ScGeSe3 in R-3
functional: r2SCAN
formation enthalpy: -1.11 eV atom⁻¹

(110)-oriented MnCo8 surface in I4/mmm
functional: r2SCAN
specific surface energy: 2.33 J/m2

Mg2VO4 in I41/amd
functional: r²SCANh
remark: the magnetic order is undecided
magnetization M: 0.14 μ_B/atom

NaCl-type SnSe
functional: r2SCAN
atomic volume: 27.2 Å³ per atom
lab value: volume 27.27 Å³/atom (diffraction)

MnPd5 in P-62m, double counting: fixed, kelvin: 600
functional: r²SCAN+DMFT at 600 K with a fixed double counting
spectral weight on magnetic ions normalised to the total at the poorer edge of the DMFT energy gap, assigned 0 if there is no gap or a broad band sets it: 0.00 %

Pb3AsI3 in P21/m
functional: r²SCAN+rVV10
magnetization M: 0.00 μ_B/atom

Y15C19 in P4/mnc
functional: r2SCAN
bulk modulus: 118 GPa

ordered Cd0.5Zn0.5Se in P-4m2
functional: AFQMC on cohesion (against r²SCAN+rVV10)
change in cohesive energy on going from DFT to auxiliary-field QMC: -0.16 eV atom⁻¹

Pd4InSi in Pnma
functional: r2SCAN
bulk modulus: 149 GPa

Cu3V2O8 in P-1, (012) surface
functional: r2SCAN
specific surface energy: 0.77 J/m2

BaSrNBr in R-3m
functional: r²SCAN+rVV10
ρ_calc: 5.03 g/cc
E_compound − E_competing phases: 8 meV/atom
energy of cohesion: 4.13 eV atom⁻¹

NaLa2RuO6 in P21/c, transition: Néel
functional: HSE06 fit to orders
HSE06 Weiss constant from a fit to ordered spin states: -23 K

FeOBr in Pmmn
functional: r²SCAN+U+rVV10
magnetization M: 0.00 μ_B/atom

Sr3RuO6 in P21/c
functional: r2SCAN
dominant hopping parameter t for the frontier d bands: 0.081 eV
spread of the on-site energies of the frontier d orbitals: 0.05 eV
bandwidth W of the frontier d states: 0.83 eV
dimension of the network formed by the dominant hoppings t_ij: 3

(103)-oriented ErCoB surface in Pnma, spin-unpolarized
functional: r2SCAN
specific surface energy: 1.65 J/m2

Si2Te in Cmcm
functional: r²SCAN+D4
atomic volume: 26.0 Å³ per atom